First-principles data

compound  space group  case  method  atomic volume [Å3/atom]  experiment
tetragonal Rb2H2S  I4/mmm  -  GGA-PBEsol  22.6  -
rhombohedral Li4MgN2  R-3m  -  GGA-PBEsol  10.7  -
InAlGaAs2P  Cm  -  GGA-PBEsol  23.6  -
rhombohedral Ca2SCl2  R-3m  -  r2SCAN+D3(BJ)  25.5  -
Y2ScInN4  Pmmm  at 5 GPa  GGA-PBEsol  12.8  -
tetragonal Ag4H3F  I4/mmm  -  HSE06 hybrid DFT  12.5  -
monoclinic V5Ag  P2/m  -  r2SCAN+SOC  13.9  -
4H-germanium  P63/mmc  -  PET-OMat-S (machine-learned potential)  24.0  Ge (Fd-3m): volume 22.64 Å³/atom (298 K, diffraction)
Ga2Al3P2Sb3  R3m  at 6 GPa  SOGGA  23.2  -
monoclinic GaAl3As2PSb  Pm  -0.5% (001) biaxial strain  HSE06 hybrid DFT  23.6  -
tetragonal TiSn  I4/mmm  -  HISS  21.0  -
fcc Ir  Fm-3m  -1.5% uniaxial strain along [111]  GFN1-xTB (tight binding)  15.2  unstrained Ir (Fm-3m): volume 14.15 Å³/atom (diffraction)